Simulation summary

trigonal ordered HgS0.5Se0.5 (space group P3m1, #156), -2.4% biaxial strain parallel to (0001) by PET-MAD-S 1.6 (machine-learned potential) → E(ε) − E(0) 7.878 meV atom⁻¹, average of the two in-plane principal stresses (tension taken as positive) -1.893 GPa
hexagonal Ti12In2TlSn (space group P-6m2, #187), +2.25% strain along [0001], no Poisson relaxation by r2SCAN+SOC (remark: doubtful: it includes the strain energy of another functional's geometry) → E(ε) − E(0) -1.246 meV atom⁻¹
rhombohedral CoAl2B6 (space group R-3m, #166) by GGA-PBE (remark: not the ground state) → magnetization M 0.20 μB per atom
orthorhombic BaPt3O6 (space group Cmmm, #65) by MACE-MPA-0 (machine-learned potential) (remark: without LO-TO splitting) → highest-frequency Γ mode without LO–TO splitting 584 1/cm
tetragonal Mn2AuIn (space group P4/mmm, #123) by GGA-PBEsol → magnetization M 0.00 μB per atom
TiNbNi4Al2 (space group R-3m) by GGA-PBE → volume 13.2 Å3/atom
Ni3O4 (space group Fd-3m), +3% biaxial strain in the (001) plane by PET-OMat-S (machine-learned potential) (remark: without LO-TO splitting) → highest-frequency Γ mode without LO–TO splitting 579 1/cm
In5GaAlN7 (space group R3m), -2.4% biaxial strain in the (0001) plane by r2SCAN meta-GGA → computed energy gap 0.19 eV
tetragonal ThPd2Ge2 (space group I4/mmm, #139) by SevenNet-0 (machine-learned potential) → arithmetic mean of the Voigt and Reuss shear moduli 19.02 GPa, VRH-averaged elastic modulus E 54.27 GPa, second-order elastic constant C11 156.8 GPa, second-order elastic constant C12 89.73 GPa, second-order elastic constant C13 116.5 GPa, second-order elastic constant C33 164.8 GPa
beta-MoSi2 (space group P6222) by r2SCAN meta-GGA → ΔH_f -0.44 eV atom⁻¹ [expt.: MoSi2 (phase not stated): formation enthalpy = -31.4 kcal/mol (298 K, listed as formation energy)]
wurtzite GaP (space group P63mc) by r2SCAN meta-GGA → volume 20.3 Å3/atom [expt.: GaP (F-43m): volume = 20.24 Å³/atom (diffraction)]
monoclinic PdAuSn6Bi2 (space group P2, #3) by rev-vdW-DF2 (remark: doubtful) → density of states within about 0.2 eV of the Fermi energy 0.376 states/eV per atom
rhombohedral ordered InTe0.5Se0.5 (space group R3m, #160) by PET-MAD-S 1.6+D3(BJ) (machine-learned potential) → incompressibility 27 GPa
hexagonal CrBN2 (space group P-6m2, #187) by rVV10 → N(E_F) 0.481 states/eV per atom, average v_F 1.568 10⁵ m/s, spin polarization near E_F -84.92 %
SiC (space group P63/mmc) by GGA-PBE → density of states within about 0.2 eV of the Fermi energy 0.117 states/eV per atom, energy difference ΔE with respect to the R3m phase 786.2 meV atom⁻¹
monoclinic Zn4GeS6 (space group Cc, #9) by HSE06@PBE → computed energy gap 2.34 eV
HgZnS2 (space group P3m1), -1% biaxial strain in the (11-20) plane by Stillinger-Weber (force field) → E(ε) − E(0) 1.847 meV atom⁻¹, average of the two in-plane principal stresses (tension taken as positive) -1.321 GPa
rhombohedral Mn2Ir4HgGe (space group R-3m, #166), +1.5% biaxial strain parallel to (0001) by GGA-PBE → computed energy gap 0.00 eV
tetragonal In2AlP2Sb (space group I-4m2, #119) by HSE06@PBE → computed minimum direct band gap 0.889 eV
orthorhombic PbV2O6 (space group Pnma, #62), applied [001]–[010] shear of +2.4% by GGA-PBEsol → average nearest-neighbor distance 1.805 Å, minimum distance from O to its nearest neighbors 1.615 Å, distance from O to its farthest first-shell neighbor 2.043 Å
orthorhombic Ti2TaMoSi4 (space group Pmm2, #25) by GGA-PBE → distance from Ta to its farthest first-shell neighbor 3.029 Å
orthorhombic Si2GeO6 (space group C222, #21), uniaxial strain ∥ [100]: -0.8% by HSE06@PBE → computed minimum direct band gap 6.438 eV
monoclinic ordered Sc0.75Ga0.25N (space group C2/m, #12), same cell size and shape as Sc3InN4 by GGA-PBEsol → harmonic average of the effective mass of holes over crystal directions 0.446 mₑ
spinel MgGa2O4, -1% biaxial strain parallel to (001) by GGA-PBEsol → density 5.210 g/cm^3, average nearest-neighbor distance 1.973 Å, minimum distance from O to its nearest neighbors 1.966 Å, distance from O to its farthest first-shell neighbor 2.012 Å, lattice strain Δd/d_0 of the (001) planes 1.228 % [expt.: unstrained MgGa2O4 (spinel, Fd-3m): density = 5.298 g/cm³ (X-ray density)]